Computed values

We ran r²SCAN on V6AlGe (space group P4/mmm) and found that its cell volume per atom is 13.9 Å3/atom.
We ran the Boltzmann equation for a metal (r2SCAN, scaled by Ziman's formula, with PBEsol's spin-orbit correction) on intermetallic PtPb2 (space group No. 225) and found that its phonon contribution to the resistivity at 77 K from Ziman's formula with the r2SCAN functional and any spin-orbit coupling (SOC) correction is 4.90 μΩ cm.
As measured, AgGaS2 (I-42d) has a highest zone-centre phonon of 368 cm⁻¹ (a transverse E mode). When chalcopyrite AgGaS2 (space group No. 122) is calculated with HSEsol (remark: without LO-TO splitting), the top zone-centre optical mode is 372 cm^-1.
We ran r²SCAN on CaMoN3 (space group C2/m) and found that its energy separation to the next conduction band at the CBM is 0.90 eV, its closest approach in energy of the top valence band to the next lower band around the VBM is 0.28 eV, its lowest hole effective mass in any crystal direction is 1.23 m_0, its effective hole mass mh* along the direction of largest mass is 24.22 m_0, its energy separation between the VBM and the opposite-spin valence band edge is 0.00 eV and its separation ΔE between the top valence band and the next lower band at the hole band edge is 0.68 eV.
When niobium gallium boride (Nb5GaB2) (space group No. 140) is calculated with r²SCAN, the E_form is -0.57 eV/atom.
When the (111) surface of bridgmanite (MgSiO3) (space group Pnma) is calculated with r²SCAN, the surface energy per unit area is 1.15 J/m^2.
We ran r²SCAN on ordered Mg0.2Zn0.8O (space group No. 36) and found that its cell volume per atom is 11.8 Å3/atom.
We ran r²SCAN on CdGe2O5 (space group P-1) and found that its static dielectric constant is 13.0.
We ran Boltzmann equation in PBEsol on chalcopyrite AgAlTe2 (temperature: 300) and found that its PBEsol-BTE ⟨κ_lat⟩ at 300 K is 2.16 W/m·K, its smallest principal value of the PBEsol BTE lattice thermal conductivity tensor at 300 K is 2.04 W/m·K, its κL,max/κL,min at 300 K from the PBEsol phonon BTE is 1.09, its phonon ⟨Γ/ω⟩ at 300 K (PBEsol, BTE) is 2.31 % and its coherence fraction κC/κL at 300 K (PBEsol, BTE) is 3.74 %.
When a (102)-oriented surface of zinc indium tin nitride (ZnIn2SnN4) (space group No. 121) is calculated with r²SCAN, the ionization potential is 5.15 eV.
When Zn2SnSiAs4 (space group I-4) is calculated with strained cells' stresses (r2SCAN), the longitudinal elastic modulus (AMSET input) is 123 GPa.
When the (01-15) surface of GaAlSb2 (space group R3m) is calculated with r²SCAN (remark: may be polar), the surface energy per unit area is 0.78 J/m^2.
We ran r2SCAN+rVV10 on gadolinium indium oxide (Gd3InO6) (space group No. 148) and found that its mass density is 7.60 g cm⁻³, its energy relative to competing phases is 8 meV/atom and its cohesive energy is 6.56 eV/atom.
We ran linear response in r2SCAN on ordered Zr0.25Ti0.75N (space group No. 221) and found that its electron-phonon coupling constant is 0.90.
When intermetallic Mg5In3 (space group No. 65) is calculated with optB86b-vdW, the cell volume per atom is 22.7 Å3/atom.
We ran r2SCAN+rVV10 on lutetium platinum aluminum germanide (Lu3PtAl3Ge2) (space group No. 189) and found that its mass density is 9.45 g cm⁻³, its energy relative to competing phases is -37 meV/atom, its cohesive energy is 5.31 eV/atom and its total DOS at the Fermi energy is 0.38 per eV per atom.
We ran HSE on orthorhombic ZnSiN2 (carriers: holes) and found that its hole effective mass along the lightest direction (HSE06, no SOC) is 0.57 m_0, its non-SOC HSE06 hole mass in the direction of largest mass is 3.79 m_0, its assured DOS mass md* for holes from non-SOC HSE06 is 3.05 m_0, its Nv*K* for holes (HSE06 without SOC) is 4.6, its assured valence-band Fermi surface complexity factor Nv*K* from HSE06 without spin–orbit interaction is 4.2 and its minimum vertical separation between the two highest valence bands near the VBM (HSE06 without SOC) is 0.00 eV.
When the (21-31) intermetallic ThNiAl surface (space group No. 189) (spin-unpolarized) is calculated with r²SCAN, the surface energy per unit area is 1.56 J/m^2.
We ran r²SCAN on the (130) Ca2GeO4 surface (space group No. 36) and found that its ionization potential is 4.65 eV.
We ran r2SCAN, for the best-conducting or the mean polarisation on intermetallic Ti4NiBi2 (space group No. 140) and found that its lowest plasmon resonance energy (max-conductivity or avg. polarization) is 16.74 eV.
We ran PBEsol, with HSE06's band energies on RbMg4As2P (space group No. 123) and found that its electron weighted mobility μw (mobility × DOS mass^(3/2)) is 26 cm² V⁻¹ s⁻¹, its μ(m*_DOS/m0)^(3/2) for holes is 57 cm² V⁻¹ s⁻¹, its in-plane hole mobility (ab plane of a tetragonal, trigonal or hexagonal crystal) is 12 cm² V⁻¹ s⁻¹, its c-axis electron mobility (tetragonal, trigonal or hexagonal) is 62 cm² V⁻¹ s⁻¹ and its ambipolar mobility is 28.4 cm² V⁻¹ s⁻¹.
We ran r²SCAN on alpha-NaMnO2 (space group C2/m) and found that its E_form is -2.07 eV/atom.
When neodymium selenide (Nd5Se7) (space group No. 12) is calculated with r2SCAN, from the optical spectrum, the intraband plasma energy ħω_p is 1.97 eV.
We ran r²SCAN on manganese palladium sulfide (Mn3PdS6) (space group No. 12) and found that its mass density is 4.22 g cm⁻³, its energy relative to competing phases is 157 meV/atom and its cohesive energy is 3.78 eV/atom.
We ran Boltzmann equation in r2SCAN on calcium gallium phosphide (CaGaP) (space group No. 62) (remark: without scattering by electrons; metallic, and in good metals electrons carry most of the heat; the lattice part leaves out scattering by electrons, so may be too high) and found that its highest-to-lowest directional ratio of lattice thermal conductivity κl at 300 K obtained by solving the BTE with r2SCAN force constants is 1.89, its lowest directional κL at 300 K (r2SCAN, phonon BTE) is 3.00 W/m·K and its Tr(κL)/3 (r2SCAN, T = 300 K) is 3.95 W/m·K.
When intermetallic Lu2AgHg (space group No. 225) is calculated with GGA-PBEsol, the magnetic moment is 0.00 μB per atom.
When barium strontium niobium oxide (Ba3SrNb2O9) (space group No. 176) is calculated with HSE, the computed minimum direct band gap is 5.34 eV, the computed SOC-corrected band gap is 5.31 eV, the mass density is 5.57 g cm⁻³ and the energy relative to competing phases is -24 meV/atom.
We ran r²SCAN on VPd (space group P4/mmm) and found that its maximum local magnetic moment is 1.85 μB, its volume magnetization μ0M is 0.00 T, its absolute spin polarisation at the Fermi level is 0.00 % and its magnetic energy difference ΔE = E_other − EFM (lowest-energy other order) is -76 meV per magnetic atom.
We ran r²SCAN on intermetallic Ti3Cu4Al2 (space group No. 139) and found that its cell volume per atom is 14.0 Å3/atom.
Experiment gives CdSe (F-43m) a density of 5.655 g/cm³ (zincblende, 300 K). Experiment gives CdSe (P63mc) a cohesive energy of 484 kJ/mol, or 2.51 eV per atom (heats of formation). When zinc-blende CdSe (space group F-43m) is calculated with r²SCAN, the mass density is 5.51 g cm⁻³ and the cohesive energy is 2.56 eV/atom.
We ran r2SCANh on rubidium palladium oxide (RbPd3O6) (space group No. 12) (remark: the magnetic order is undecided) and found that its magnetic moment is 0.00 μB per atom.
When ordered Mg0.25Cd0.75Te (space group No. 38) is calculated with r2SCANh, the E_form is -0.74 eV/atom.